Computed values

| Formula | Space group | System | Functional | Result | experiment |
|---|---|---|---|---|---|
| BiSb7O19 | #7 | - | r2SCAN | volume 11.9 Å³ per atom | - |
| Cs2BaGeCl6 | #14 | - | r2SCAN+rVV10 | density 3.37 g/cm³; crystal binding energy relative to isolated atoms 3.67 eV per atom | - |
| CsHf6(CN2)2F21 | #12 | - | r2SCANh | calculated E_g 4.79 eV | - |
| stumpflite (PtSb) | - | (10-11) surface plane | r2SCAN | electron work function 4.82 eV | - |
| MgSnTe2 | P63mc | - | r2SCAN+rVV10 | increase in Raman shift of the highest-energy Raman-allowed mode under a linear compression of 1% 8.70 cm-1 | - |
| NOF | Pnma | - | r2SCAN+rVV10 | formation energy -0.50 eV per atom | - |
| silica (SiO2) | #9 | - | PBEsol | net magnetic moment μ 0.00 μB per atom | - |
| TlOs3O9 | #191 | - | r2SCAN+rVV10, harmonic | minimum optical phonon frequency at q = 0 (r2SCAN, imaginary given as negative) -33 cm-1; largest vibrational wavenumber at the Brillouin-zone centre (r2SCAN, LO shift omitted) 771 cm-1; lowest r2SCAN vibrational frequency among modes that double the unit cell (negative for an imaginary mode) -90 cm-1; largest imaginary phonon frequency (r2SCAN, given as negative, 0 if none) -90 cm-1; highest r2SCAN phonon frequency 863 cm-1 | - |
| α-MoO3 | Pnma | - | rev-vdW-DF2 | net magnetic moment μ 0.00 μB per atom | - |
| Pb4Sn2TaSbO13 | C2 | (100) surface | r2SCAN | E_vac − E_VBM 5.74 eV | - |
| infinite-layer CaCuO2 | - | - | r2SCAN+U+rVV10 | bulk elastic modulus 140 GPa | bulk modulus = 96 GPa |
| Ti3Ge | #221 | - | anisotropic Eliashberg theory in r2SCAN | anisotropic Eliashberg T_c (r2SCAN) 3.9 K | - |